DFT results

We ran r2SCAN on In6P3As2Sb in P-4m2 (remark: without LO-TO splitting) and found that its highest-frequency Γ mode without LO–TO splitting is 313 cm^-1.
We ran PBEsol on Sr2RaSe3 in P-3m1 (remark: without LO-TO splitting) and found that its highest-frequency Γ mode without LO–TO splitting is 176 cm^-1.
When NbNi3 in Pmmn (+0.8% biaxial strain in the (010) plane) is calculated with PBEsol (remark: without LO-TO splitting), the highest-frequency Γ mode without LO–TO splitting is 267 cm^-1.
We ran PBEsol on Sr4Te3 in R-3m (ε_[11-20] = +1%, uniaxial) (remark: without LO-TO splitting) and found that its highest-frequency Γ mode without LO–TO splitting is 148 cm^-1.
We ran PBEsol on Ga2Al3PBi4 in R3m (remark: without LO-TO splitting) and found that its highest-frequency Γ mode without LO–TO splitting is 398 cm^-1.
We ran SOGGA11 on WGe2 in I4/mmm (remark: without LO-TO splitting) and found that its highest-frequency Γ mode without LO–TO splitting is 251 cm^-1.
We ran MACE-MPA-0 (machine-learned potential) on MnSiO3 in R-3 (+0.8% biaxial strain in the (0001) plane) (remark: without LO-TO splitting) and found that its highest-frequency Γ mode without LO–TO splitting is 733 cm^-1.
In the lab, CO2 (alpha-CO2 (cubic), Pa-3) shows a highest zone-centre phonon of 2344 cm⁻¹ (film, 65 K, infrared transmission spectroscopy). We ran PBEsol on CO2 in C2 (biaxial ε∥ = -2%, (001) plane) (remark: without LO-TO splitting) and found that its highest-frequency Γ mode without LO–TO splitting is 1316 cm^-1.